{"compound": "In₃Sc₄YN₈", "space_group": "#8", "system": "C on the N site (CN) (site 7 of 8), on 1 of 16 sublattice sites", "method": "HSE06", "calculated maximum gap around the Fermi energy [eV]": 1.160, "calculated energy of the lowest unoccupied state relative to the highest occupied state [eV]": 0.494, "net spin magnetization integrated over the cell [Bohr magnetons]": 1, "maximum local spin moment [Bohr magnetons]": 0.480}
{"compound": "Ag₂Ba₂Se₃", "space_group": "#2", "method": "HSE06", "calculated maximum gap around the Fermi energy [eV]": 2.030, "calculated energy of the lowest unoccupied state relative to the highest occupied state [eV]": 2.030}
{"compound": "Al₃Ga₃P₄As₂", "space_group": "#156", "system": "neutral P monovacancy (VP) (site 1 of 4), supercell of 48 atoms", "method": "r²SCAN", "remark": "doubtful: the moment doesn't fit the electron count, so bands are partly filled on this k-mesh", "calculated maximum gap around the Fermi energy [eV]": 0.276, "calculated energy of the lowest unoccupied state relative to the highest occupied state [eV]": 0.000}
{"compound": "SnSSe", "system": "Bi on the S site (BiS) in a sheet, on 1 of 12 sublattice sites", "method": "HSE06", "calculated maximum gap around the Fermi energy [eV]": 0.816, "calculated energy of the lowest unoccupied state relative to the highest occupied state [eV]": 0.816, "net spin magnetization integrated over the cell [Bohr magnetons]": 1, "maximum local spin moment [Bohr magnetons]": 0.339}
{"compound": "ordered Mg₀.₅Zn₀.₅Se", "space_group": "#156", "method": "HSEsol", "calculated maximum gap around the Fermi energy [eV]": 2.628, "calculated energy of the lowest unoccupied state relative to the highest occupied state [eV]": 2.628}
{"compound": "cubic gallium phosphide", "system": "Na on the Ga site (NaGa), Na doping level: 6.25%", "experiment": "undoped GaP (F-43m): band gap 2.2 eV", "method": "HSE06", "calculated maximum gap around the Fermi energy [eV]": 2.017, "calculated energy of the lowest unoccupied state relative to the highest occupied state [eV]": 0.000}
{"compound": "PdNaKS₂", "space_group": "#36", "system": "neutral Pd monovacancy (VPd), supercell of 50 atoms", "method": "AK13", "remark": "doubtful: the run may have ended in a false, metastable or unconverged electronic or spin state", "calculated maximum gap around the Fermi energy [eV]": 1.606}
{"compound": "InRbCs₂I₄", "space_group": "#10", "system": "S on the I site (SI) (next to 3 Cs, 1 In and 2 Rb), on 1 of 16 sublattice sites", "method": "HSE06", "calculated maximum gap around the Fermi energy [eV]": 1.716, "calculated energy of the lowest unoccupied state relative to the highest occupied state [eV]": 1.364, "net spin magnetization integrated over the cell [Bohr magnetons]": 1, "maximum local spin moment [Bohr magnetons]": 0.203}
{"compound": "Ti₃La₄O₁₂", "space_group": "#148", "system": "Ga on the Ti site (GaTi) (site 2 of 2), on 1 of 6 sublattice sites", "experiment": "Ti3La4O12 (R-3): optical gap 3.9 eV (at an unstated temperature, from a diffuse-reflectance Tauc plot, on a powder)", "method": "PBE0", "calculated maximum gap around the Fermi energy [eV]": 4.041, "calculated energy of the lowest unoccupied state relative to the highest occupied state [eV]": 0.900, "net spin magnetization integrated over the cell [Bohr magnetons]": 1, "maximum local spin moment [Bohr magnetons]": 0.245}
{"compound": "Ta₂Ba₄O₉", "space_group": "#176", "method": "DD-RSH-CAM", "calculated maximum gap around the Fermi energy [eV]": 6.936, "calculated energy of the lowest unoccupied state relative to the highest occupied state [eV]": 6.936}
{"compound": "ordered W₀.₇₅Mo₀.₂₅S₀.₂₅Se₁.₇₅", "space_group": "#6", "system": "neutral Se monovacancy (VSe) (site 3 of 7), supercell of 24 atoms", "method": "HSE06", "calculated maximum gap around the Fermi energy [eV]": 1.070, "calculated energy of the lowest unoccupied state relative to the highest occupied state [eV]": 1.070}
{"compound": "Bi₂AsS₂", "space_group": "#12", "system": "Sb on the Bi site (SbBi) (3-fold site), Sb doping level: 12.5%", "method": "HSE06", "calculated maximum gap around the Fermi energy [eV]": 0.781, "calculated energy of the lowest unoccupied state relative to the highest occupied state [eV]": 0.781}
{"compound": "K2LiAlP2", "space_group": "Ibam", "method": "N12", "calculated maximum gap around the Fermi energy [eV]": 1.992, "calculated energy of the lowest unoccupied state relative to the highest occupied state [eV]": 1.992}
{"compound": "SnZnSiO₅", "space_group": "#38", "system": "neutral Sn monovacancy (VSn), supercell of 48 atoms", "method": "DD-RSH-CAM", "remark": "doubtful", "calculated maximum gap around the Fermi energy [eV]": 2.175, "calculated energy of the lowest unoccupied state relative to the highest occupied state [eV]": 2.175, "net spin magnetization integrated over the cell [Bohr magnetons]": 2, "maximum local spin moment [Bohr magnetons]": 0.714}
{"compound": "NaHCN₂", "space_group": "#57", "system": "P on the N site (PN) (4-fold site), P doping level: 12.5%", "method": "r²SCAN", "calculated maximum gap around the Fermi energy [eV]": 3.140, "calculated energy of the lowest unoccupied state relative to the highest occupied state [eV]": 3.140}
{"compound": "Zn₃Cd₃SSe₅", "space_group": "#156", "system": "neutral Se monovacancy (VSe) (site 3 of 5), supercell of 36 atoms", "method": "GW (G0W0@r²SCAN)", "remark": "doubtful", "calculated maximum gap around the Fermi energy [eV]": 1.933}
{"compound": "K₂UO₄ (potassium uranate)", "space_group": "#139", "system": "neutral O monovacancy (VO) (2-fold site), supercell of 35 atoms", "method": "HSE06", "calculated maximum gap around the Fermi energy [eV]": 2.075, "calculated energy of the lowest unoccupied state relative to the highest occupied state [eV]": 0.659, "net spin magnetization integrated over the cell [Bohr magnetons]": 2, "maximum local spin moment [Bohr magnetons]": 1.083}
{"compound": "ordered Sn₀.₃₇₅Si₀.₆₂₅", "space_group": "#115", "method": "HSEsol", "calculated maximum gap around the Fermi energy [eV]": 0.627, "calculated energy of the lowest unoccupied state relative to the highest occupied state [eV]": 0.627}
{"compound": "ordered W₀.₇₅Mo₀.₂₅Se₂", "space_group": "#187", "system": "S on the Se site (SSe) (site 4 of 4), on 1 of 24 sublattice sites", "method": "r²SCANh", "calculated maximum gap around the Fermi energy [eV]": 1.535, "calculated energy of the lowest unoccupied state relative to the highest occupied state [eV]": 1.535}
{"compound": "InBiAg₂S₄", "space_group": "#31", "system": "Cl on the S site (ClS) (site 2 of 3), Cl doping level: 6.25%", "method": "GGA-PBEsol", "calculated maximum gap around the Fermi energy [eV]": 0.620, "calculated energy of the lowest unoccupied state relative to the highest occupied state [eV]": 0.000}
{"compound": "Ga₄In₂P₃As₃", "space_group": "#115", "method": "HSE06", "calculated maximum gap around the Fermi energy [eV]": 1.458, "calculated energy of the lowest unoccupied state relative to the highest occupied state [eV]": 1.458}
{"compound": "ordered Hf₀.₅Zr₀.₂₅Ti₀.₂₅O₂", "space_group": "#6", "system": "neutral Hf monovacancy (VHf) (site 1 of 2), supercell of 24 atoms", "method": "HSEsol", "calculated maximum gap around the Fermi energy [eV]": 1.317, "calculated energy of the lowest unoccupied state relative to the highest occupied state [eV]": 0.000, "net spin magnetization integrated over the cell [Bohr magnetons]": 4, "maximum local spin moment [Bohr magnetons]": 0.808}
{"compound": "ordered CdSe₀.₈Te₀.₂", "space_group": "#82", "system": "neutral Se monovacancy (VSe), supercell of 30 atoms", "experiment": "CdSe0.8Te0.2 (alloy, P63mc): band gap 1.56 eV (film, optical absorption)", "method": "DD-r²SCANH+SOC", "calculated maximum gap around the Fermi energy [eV]": 2.128, "calculated energy of the lowest unoccupied state relative to the highest occupied state [eV]": 2.128}
{"compound": "Sr₂HgPBi", "space_group": "#2", "system": "As on the Bi site (AsBi), on 1 of 6 sublattice sites", "method": "HSEsol", "calculated maximum gap around the Fermi energy [eV]": 0.260, "calculated energy of the lowest unoccupied state relative to the highest occupied state [eV]": 0.260}
{"compound": "Hg₃Cs₂Ge₂S₈", "space_group": "#2", "system": "neutral Ge monovacancy (VGe), supercell of 30 atoms", "method": "evGW@r²SCAN", "calculated maximum gap around the Fermi energy [eV]": 3.162, "calculated energy of the lowest unoccupied state relative to the highest occupied state [eV]": 3.162}
{"compound": "Si₁₅C", "space_group": "#35", "system": "neutral Si monovacancy (VSi) (site 5 of 7), supercell of 32 atoms", "method": "HSE06", "remark": "doubtful: a label or description may not fit the structure that was computed", "calculated maximum gap around the Fermi energy [eV]": 0.208, "calculated energy of the lowest unoccupied state relative to the highest occupied state [eV]": 0.208}
{"compound": "BaSi₂ (barium disilicide)", "space_group": "#212", "experiment": "BaSi2 (orthorhombic BaSi2 type, Pnma): band gap 1.3 eV (300 K, indirect)", "method": "LAK", "calculated maximum gap around the Fermi energy [eV]": 0.372, "calculated energy of the lowest unoccupied state relative to the highest occupied state [eV]": 0.372}
{"compound": "Zn6S5Se", "space_group": "Pm", "system": "neutral S vacancy (site 4 of 5), 24-atom cell", "method": "mBEEF", "calculated maximum gap around the Fermi energy [eV]": 1.724, "calculated energy of the lowest unoccupied state relative to the highest occupied state [eV]": 1.724}
{"compound": "AlNaPO₄F", "space_group": "#15", "system": "As on the P site (AsP), on 1 of 4 sublattice sites", "method": "DD-r²SCANH", "calculated maximum gap around the Fermi energy [eV]": 9.730, "calculated energy of the lowest unoccupied state relative to the highest occupied state [eV]": 9.730}
{"compound": "Na5InO4", "space_group": "Pmmn", "system": "S substituting for O (site 1 of 2), 1 in 16", "method": "vdW-DF3-opt2", "calculated maximum gap around the Fermi energy [eV]": 1.718, "calculated energy of the lowest unoccupied state relative to the highest occupied state [eV]": 1.718}
{"compound": "ordered ZnS₀.₂₅Se₀.₂₅Te₀.₅", "space_group": "#25", "system": "neutral Se antisite on the S site (SeS), supercell of 32 atoms", "method": "HSE06", "calculated maximum gap around the Fermi energy [eV]": 1.905, "calculated energy of the lowest unoccupied state relative to the highest occupied state [eV]": 1.905}
{"compound": "InSe3", "space_group": "P1", "system": "Bi substituting for Se (site 6 of 6), 8.33% Bi", "method": "r²SCAN+D3(BJ)", "remark": "doubtful: the cells may differ in a second way, such as a distortion that only some of them made, so their differences needn't come from the stated change", "calculated maximum gap around the Fermi energy [eV]": 0.348}